At the PBEsol level, NaLiCuPS4 (I-4) (+0.8% biaxial strain in the (001) plane) shows a lowest optical-branch frequency at the BZ center (negative for an imaginary mode) of 66.36 cm-1, a relative permittivity ε_r (electronic contribution, averaged over directions) of 5.795, a directionally averaged long-wavelength refractive index of 2.407 and a Δn (n_e − n_o) of -0.020.
According to PET-MAD-S 1.6 (machine-learned potential), Cs5AgI4 (I4/mmm) has an elastic modulus C44 of 2.22 GPa, a ν_H of 0.260, a longitudinal sound velocity v_l (polycrystalline) of 1.930 km s⁻¹, a transverse sound velocity v_t of the polycrystalline aggregate of 1.098 km s⁻¹ and a Debye temperature Θ_D from the average sound velocity of 93.99 K.
At the r2SCAN level, the Mg-Pd-In compound Mg4Pd3In (P4/mmm) shows a mean atomic volume of 17.1 A^3/atom.
According to r2SCAN, ScVO4 (scandium vanadate) (P2/c) (-1.6% uniaxial strain along [010]) has an elastic strain energy of 1.125 meV atom⁻¹ and a longitudinal stress in uniaxial tension (+) or compression (−) of -2.203 GPa.
According to HSE06, Cd3Hg2Zn3S8 (P3m1) (-3% biaxial strain in the (0001) plane) has a lowest optical-branch frequency at the BZ center (negative for an imaginary mode) of 18.28 cm-1.
According to r2SCAN, Rb2YScS4 (rubidium yttrium scandium sulfide) (P2/m) has a static k value of 12.7.
According to PET-OMat-S (machine-learned potential), the Lu-Zr compound LuZr3 (P4/mmm) has a lowest optical-branch frequency at the BZ center (negative for an imaginary mode) of 65.29 cm-1.
According to BEEF-vdW, ordered PbS0.6Se0.4 (R-3m) (-4.5% uniaxial strain along [0001]) has a mean atomic volume of 28.5 A^3/atom.
According to PBEsol, Pb2MgSe2Te (Immm) has a formation enthalpy of -0.65 eV per atom.
At the PBEsol level, FeGa3 (P42/mnm) shows a computed bandgap energy of 0.37 eV.
According to SevenNet-l3i5 (machine-learned potential), Ti3TaC (titanium tantalum carbide) (Pm-3m) has a formation enthalpy of -0.28 eV per atom.
According to r2SCAN, ZrTiBSe (R3m) has a mean atomic volume of 16.0 A^3/atom.
At the PBEsol level, Sc2AlN3 (scandium aluminum nitride) (Immm) (at 2 GPa) shows a longest N–neighbour distance in the first coordination sphere of 2.223 Å and a dilatation ΔV/V of -0.882 %.
At the r2SCAN level, the Ru-Rh-Al compound Ru3RhAl4 (Cmmm) shows an electron-phonon coupling constant λ of 0.321 and a mean free path of electrons at room temperature of 10.23 nm.
At the DSH level, AlB2As3 (Imm2) shows a computed min. direct gap of 1.531 eV.
According to revPBE0, CaMgSi (calcium magnesium silicide) (Pnma) has a computed min. direct gap of 0.974 eV. In the lab, CaMgSi (Pnma) shows a band gap of 0.26 eV (photoemission).
According to r2SCAN, AlB2P3 (P3m1) (at 12 GPa) has a lowest optical-branch frequency at the BZ center (negative for an imaginary mode) of 107.5 cm-1.
According to optB88-vdW, Mg6AgGa2 (P-62m) (remark: doubtful: it includes the strain energy of another functional's geometry) has a formation enthalpy of -0.17 eV per atom.
At the MACE-MPA-0 (machine-learned potential) level, CaPdSi (calcium palladium silicide) (P4/nmm) shows a mean atomic volume of 20.8 A^3/atom.
At the HSE06+BSE level, La2LuAlO6 (lanthanum lutetium aluminum oxide) (R-3) (remark: doubtful) shows a lowest direct exciton binding energy of 0.566 eV, a lowest bright exciton energy of 5.601 eV and a BSE refractive index at 589 nm of 2.128.
At the r2SCAN level, BaMgBiF (barium magnesium bismuth fluoride) (P4/nmm) shows a formation enthalpy of -2.10 eV per atom.
At the LDA level, β-strontium bromide shows a mean atomic volume of 31.2 A^3/atom. When SrBr2 (P4/n) is measured, the volume is 32.08 Å³/atom (diffraction).
At the r2SCAN level, NbTi3C4 (Cmmm) shows a bulk resistivity at room temperature of 15.9 μΩ-cm.
According to PBEsol, YScPdCu (F-43m) has a near-Fermi-level density of states (DOS, window half-width ≈ 0.2 eV) of 0.724 states/eV per atom, an average Fermi velocity of 4.830 10⁵ m/s, a Hill shear modulus of 28.93 GPa, an isotropic Young's modulus in the Voigt–Reuss–Hill (VRH) scheme of 79.03 GPa, an elastic modulus C11 of 139.2 GPa and an elastic modulus C12 of 77.99 GPa.
According to r2SCAN, BaO3 (barium oxide) (Aea2) (at 7.5 GPa) has a lowest optical-branch frequency at the BZ center (negative for an imaginary mode) of -57.18 cm-1, a relative permittivity ε_r (electronic contribution, averaged over directions) of 3.169 and a directionally averaged long-wavelength refractive index of 1.780.
At the PBEsol level, Sc2TiGaC (scandium titanium gallium carbide) (P4/mmm) shows a formation enthalpy of -0.68 eV per atom.
According to PBEsol, Cu2MgSiO4 (C2/m) (remark: doubtful: two programs disagree under PBEsol) has an orientationally averaged effective hole mass (harmonic average) of 3.279 m_0.
According to HSE06, LaPtNiZn (R3m) has a formation enthalpy of -0.72 eV per atom.
At the r2SCAN level, RbK2WS4 (rubidium potassium tungsten sulfide) (I-42m) shows a formation enthalpy of -1.14 eV per atom.
At the optB86b-vdW level, NbMoSeTe3 (P3m1) (-3% biaxial strain in the (0001) plane) (remark: doubtful: a missing or small moment may come from starting with too little spin, or none) shows a highest spin magnetic moment among all atomic sites of 0.005 μB.
According to r2SCAN, Ti2W (I4/mmm) (+3% biaxial strain in the (001) plane, other dimensions held) has a computed bandgap energy of 0.00 eV.
According to r2SCAN, the Ba-Y-Zn-Ag compound Ba2Y2Zn3Ag5 (P1) has a near-Fermi-level density of states (DOS, window half-width ≈ 0.4 eV) of 0.648 states/eV per atom, a highest Gamma-point phonon wavenumber of the calculated cell of 163.5 cm-1 and an energy relative to the composition-weighted average of BaYZn4 and BaYAg4 in their Immm forms of -5.427 meV atom⁻¹.